At the r2SCAN+rVV10 level, the Zr-Ni-Bi compound ZrNiBi (Pmma) (remark: elastically unstable) shows an elastic constant (C44) of -2.0 GPa, an elastic constant (C55) of 20.8 GPa and an elastic constant (C66) of 32.9 GPa.

At the DFT-r2SCAN level, the gadolinium iron cobalt silicide GdFeCoSi₂ (I4̄m2) shows a states at the Fermi level of 0.44 per eV per atom.

According to DFT-r2SCAN, Nb2Co3Ru3 (Pmmm) has an elastic constant (C11) of 332 GPa, an elastic constant (C12) of 150 GPa, an elastic constant (C13) of 175 GPa, an elastic constant (C22) of 301 GPa, an elastic constant (C23) of 180 GPa and an elastic constant (C33) of 322 GPa.

According to DFT-r2SCAN, the Zr-Pd-Au compound ZrPdAu₄ (C2/m) has an elastic constant (C44) of 31.4 GPa, an elastic constant (C55) of 48.4 GPa, an elastic constant (C66) of 51.4 GPa, an elastic constant (C15) of 18.6 GPa, an elastic constant (C25) of -12.4 GPa and an elastic constant (C35) of 3.1 GPa.

At the DFT-r2SCAN level, the lanthanum germanide La₃Ge₅ (P6̄2c) shows a colour CIELAB (L*) of 77, a colour CIELAB (a*) of 0.00, a colour CIELAB (b*) of 4 and a colour CIELAB (C*) of 4.

At the r2SCAN+U+rVV10 level, the iron osmium chloride Fe₂OsCl₈ (P1) shows a mean spins with what they induce (Os) of 2 μB.

According to DFT-r2SCAN, the iridium boride Ir₅B₄ (P6₃/mmc) has a shear modulus of 105 GPa, a Young's modulus of 284 GPa, a Poisson ratio of 0.35, a density of 16.7 g/cm³, a hydrostatic bulk modulus of 315 GPa and a universal anisotropy index of 1.4. Measurements on Ir5B4 (I41/a) find a bulk modulus of 310 GPa (powder, synchrotron XRD in diamond anvil cell).

According to r2SCAN+rVV10, the silver gallium selenide AgGa₂Se₄ (I4̄) has a net moment of 0.09 μB per atom.